crystal  space group  experiment  theory  remark  result
lanthanum orthoantimonate  Pbcn, no. 60  -  hybrid DFT (HSE06)  -  net magnetization 0.0 μB per atom
Bi2Ga4O9  P21212, no. 18  Bi2Ga4O9 (Pbam): band gap 2.75 eV (powder)  hybrid DFT (HSE06)  -  calculated band gap 4.2 eV
Y2Te5  Cmcm  -  r²SCAN+D4  without scattering by electrons; metallic, and in good metals electrons carry most of the heat; the lattice part leaves out scattering by electrons, so may be too high  lattice thermal conductivity along the a axis at 300 K from the Boltzmann transport equation with r2SCAN 3.77 W/(m K); lattice thermal conductivity along the b axis at 300 K (BTE, r2SCAN) 0.56 W/(m K); c-axis lattice thermal conductivity at 300 K from the Boltzmann transport equation with r2SCAN 3.73 W/(m K); isotopically pure average lattice thermal conductivity at 300 K (r2SCAN, BTE) 2.74 W/(m K); κ_lat along the highest-conductivity axis (T = 300 K, r2SCAN+rVV10) 3.8 W/(m K)
Ag2AlBS4  I-4, no. 82  -  r²SCAN+rVV10  -  κL along the highest-κ direction at 300 K (r2SCAN, BTE) 1.29 W/(m K); isotope effect P = κ_pure/κ_nat − 1 on the lattice thermal conductivity at 300 K in vdW-corrected r2SCAN 1.18 %
HfGe  Pnma, no. 62  -  DFT (r2SCAN)  -  ρ 11.46 g/cm^3; energy relative to competing phases 4 meV per atom; density of states at the Fermi level 0.173 per eV per atom
BaMg2Ga2N4  Cm, no. 8  -  Boltzmann equation in r²SCAN  -  Wigner coherence term as a fraction of the total lattice thermal conductivity at 300 K (r2SCAN, Boltzmann transport) 2.07 %; max-to-min anisotropy ratio of the phonon thermal conductivity at 300 K from r²SCAN BTE calculations 1.88; lattice thermal conductivity along the least conductive direction at 300 K (BTE, r2SCAN) 5.92 W/(m K); mean relative spectral width of the phonon modes at 300 K from Boltzmann transport theory at the r²SCAN level 1.32 %; average lattice thermal conductivity at 300 K from the Boltzmann transport equation with r2SCAN 8.20 W/(m K); isotropically averaged lattice contribution to the thermal conductivity for a crystallite size of 20 nm at 300 K (DFT, r2SCAN) 2.92 W/(m K)
tristrontium aluminate  I4/mmm, no. 139  -  DFT (r2SCAN)  -  shear modulus G 76 GPa; Young's modulus (Y) 191 GPa
BaRh6B4  P6/mmm  -  DFT (r2SCAN)  -  ΔHf -0.4 eV/atom